DFT results

At the PBEsol level, FeVO4-II shows a largest on-site spin moment of 3.844 Bohr magnetons. In experiments on FeVO4 (P-1), the ordered moment is 4.51 μB (for Fe, the largest of three sites, along the ellipse's major axis, at 2 K, by neutron diffraction).
At the HSE06@PBE level, the gallium aluminum phosphide Ga5AlP6 (space group P3m1) (-1% (0001) biaxial strain) shows a calculated band gap E_g of 2.08 eV.